Computed values

compound  space group  case  functional  remark  atomic volume [Å³/atom]  observed
CdNiCl$_4$  C2/m, monoclinic  +1.2% uniaxial strain along [010]  LDA  -  20.2  -
RuO4  P-43n  -1.2% biaxial strain in the (111) plane  PET-MAD-S 1.6+D3(BJ) (machine-learned potential)  -  15.0  -
WSi$_3$O$_8$  Cmmm, orthorhombic  -  PBEsol  -  8.7  -
GaAlBN$_3$  P3m1, trigonal  -  PET-MAD-S 1.6 (machine-learned potential)  -  9.2  -
WHfO$_4$  Cmmm, orthorhombic  at 8 GPa  MACE-MPA-0 (machine-learned potential)  doubtful: it relaxed to a cell whose proportions differ from the given one's by over 8%  12.2  -
BaAl$_2$  Fd$\bar{3}$m, cubic  -  r2SCAN  -  25.7  -
Cs2LiAlH6  Fm-3m  -  PBE  -  15.4  -
Cd$_4$Hg$_2$SSe$_5$  P3m1, trigonal  -  PET-OMAD-S (machine-learned potential)  -  27.8  -
ordered Ta$_{0.5}$Nb$_{0.5}$P  Imm2, orthorhombic  Imm2 order with 17% unlike pairs  PBEsol  -  15.5  -
La$_4$MgOS$_6$  P6$_3$mc, hexagonal  +3% uniaxial strain along [0001]  MACE-MPA-0 (machine-learned potential)  -  22.7  -
GeSi3O8  C2  +1.5% biaxial strain in the (001) plane  PET-MAD-S 1.6 (machine-learned potential)  -  14.8  -
TaNbO$_5$  C2/m, monoclinic  -3.6% uniaxial strain along [010]  SevenNet-l3i5+D3(BJ) (machine-learned potential)  -  13.7  -
Sn2ZrTiO6  P4mm  at 2 GPa  PET-MAD-S 1.6 (machine-learned potential)  -  13.5  -
Al$_4$PAs$_2$Sb  Pm, monoclinic  -2.25% biaxial strain in the (010) plane  GFN1-xTB (tight binding)  -  21.8  -
ordered Ga$_{0.4}$Al$_{0.6}$Sb  Cm, monoclinic  -4.5% biaxial strain in the (001) plane  PET-OMat-S (machine-learned potential)  -  28.5  -
TiN  P6$_3$/mmc, hexagonal  +2% uniaxial strain along [11-20]  CHGNet 0.3.0 (machine-learned potential)  -  9.9  unstrained TiN (Fm-3m): volume 9.51 Å³/atom (diffraction)